DFT results

| Formula | Symmetry | System | Functional | Remark | Result | experiment |
|---|---|---|---|---|---|---|
| Zr3GeO8 | I-42m, no. 121 | - | PBE | - | computed smallest direct gap 4.266 eV | - |
| NbW2ReS8 | Pmm2, no. 25 | - | GFN1-xTB (tight binding) | doubtful: it relaxed to a cell whose proportions differ from the given one's by over 8%; without LO-TO splitting | top optical phonon 404 cm⁻¹ | - |
| L12 Pt3Ga | Pm-3m | - | LDA | - | density 18.75 g/cm³; mean distance to the nearest neighbour 2.737 Å; lattice constant a 3.871 Å; mean distance from the Ga site to its 12 nearest neighbours 2.737 Å | a = 3.892 Å (γ', AuCu3 type) |
| ordered Rb0.5Li3.5CoO3 | C2/m, no. 12 | - | PBE+U | - | net moment 0.0 μB per atom | - |
| Hf2WMoSi8 | Cmm2 | - | PBEsol | - | volume 15 Å³ per atom | - |
| Cd2SSe | R-3m | - | PBEsol | - | volume 21 Å³ per atom | - |
| Ca2BiNbO6 | I4/m, no. 87 | - | MACE-MPA-0 (machine-learned potential) | - | lowest optical phonon at the zone centre (negative if imaginary) -189.8 cm⁻¹ | - |
| Hf3MoC2N2 | P4mm, no. 99 | - | MACE-MPA-0 (machine-learned potential) | without LO-TO splitting | top optical phonon 554 cm⁻¹ | - |
| MnZnO2 | P3m1, no. 156 | biaxially strained by +3% in the (0001) plane | SevenNet-l3i5 (machine-learned potential) | - | volume 14 Å³ per atom | - |
| antifluorite Mg2Sn | - | - | vdW-DF-C09 | - | density of states within about 0.2 eV of the Fermi level 0.068 states/eV per atom | - |
| TaW2Si6 | C222, no. 21 | - | PET-OMat-S (machine-learned potential) | without LO-TO splitting | top optical phonon 421 cm⁻¹ | - |
| MgMn2Se3 | Cmcm, no. 63 | - | PBE | - | lattice constant a 3.821 Å; lattice constant b 19.88 Å; lattice constant c 6.285 Å; density 5.163 g/cm³; mean distance to the nearest neighbour 2.696 Å; shortest distance from Se to its first shell of neighbours 2.682 Å | - |
| Ru | Fm-3m, no. 225 | - | PBE | - | bulk modulus 308 GPa | Ru (P63/mmc): bulk modulus = 320.8 GPa (298 K, isothermal) |
| As2Se3 | - | freestanding sheet, uniaxial strain of +2.4% parallel to the shortest primitive vector, no Poisson relaxation | HSE06+D3(BJ) | - | computed smallest direct gap 1.239 eV | - |
| α-Mg | - | under 1.5 GPa | PBE | - | mean Fermi velocity 10.13 10⁵ m/s | - |
| ordered In0.5Al0.5As0.5Sb0.5 | Pmm2, no. 25 | biaxially strained by +1.5% in the (100) plane | PBEsol | - | volume 29 Å³ per atom | - |
| wurtzite InN | P63mc | - | PBE+D3(BJ) | without LO-TO splitting | top optical phonon 554 cm⁻¹ | InN (F-43m): highest zone-centre phonon = 457 cm⁻¹ (film, Raman scattering) |
| KMgYN2 | P-4m2, no. 115 | under 2 GPa | PBEsol | - | static permittivity 11 | - |
| CuSnP2 | I-42d, no. 122 | - | PBEsol | - | density of states within about 0.2 eV of the Fermi level 0.483 states/eV per atom | - |
| CdCl2-type NiCl2 | R-3m | -4.5% biaxial strain in the (0001) plane, other dimensions held | LDA | - | largest spin moment on one atom 1.350 μB; energy relative to the unstrained cell 38.39 meV/atom; mean in-plane stress, positive in tension -8.461 GPa | unstrained NiCl2 (CdCl2 type, R-3m): ordered moment = 2.11 μB (for Ni) |
| CuAu-I-type GaAs0.5Sb0.5 | - | - | MACE-MPA-0 (machine-learned potential) | - | volume 27 Å³ per atom | - |
| ordered Ta0.5Nb0.5P | Pc, no. 7 | ordered Pc structure with 38% unlike-atom pairs | PET-OMAD-S (machine-learned potential) | - | volume 16 Å³ per atom | - |
| ordered Ta0.5Nb0.5C | C2/m, no. 12 | atomic ordering with C2/m symmetry | PET-MAD-S 1.6 (machine-learned potential) | - | bulk modulus 236 GPa | - |
| PtSn4 | Ccce | - | PBEsol | - | lattice constant a 6.416 Å; lattice constant b 11.34 Å; lattice constant c 6.410 Å; density 9.541 g/cm³; mean distance to the nearest neighbour 2.784 Å | a = 6.419 Å (298 K, Bond X-ray diffractometry, on the paper's own axes) |
| γ''-NbNi3 | I4/mmm | - | PW91 | - | volume 12 Å³ per atom | volume = 12.14 Å³/atom (diffraction) |
| Ca3Hf3Cd2C2 | P-4m2 | - | CHGNet 0.3.0 (machine-learned potential) | - | volume 21 Å³ per atom | - |
| RbMgInP2 | P-4m2 | - | PBEsol | - | volume 30 Å³ per atom | - |
| ordered Hf0.25Ti0.75 | Pmmm, no. 47 | - | PBE | - | volume 19 Å³ per atom | - |
| Lu2Si2O7 | C2/m | - | HSE06@PBE | - | computed band gap 6.6 eV | optical gap = 7.15 eV (10 K, exciton peak in synchrotron VUV luminescence excitation) |
| Li2TaPO6 | P4/m, no. 83 | - | SevenNet-l3i5 (machine-learned potential) | - | shear modulus (Hill average) 122.1 GPa; Young's modulus (Hill average) 295.1 GPa; elastic constant C11 308.3 GPa; elastic constant C12 124.3 GPa; elastic constant C13 55.11 GPa; elastic constant C33 436.0 GPa | - |
| AsAl2BN4 | Cm, no. 8 | - | PET-MAD-S 1.6+D3(BJ) (machine-learned potential) | without LO-TO splitting | top optical phonon 957 cm⁻¹ | - |
| ZrSiC2 | P3m1, no. 156 | ordered P3m1 structure with 38% unlike-atom pairs | HSE06 | doubtful: it includes the strain energy of another functional's geometry | energy relative to the P63mc order -14.03 meV/atom | - |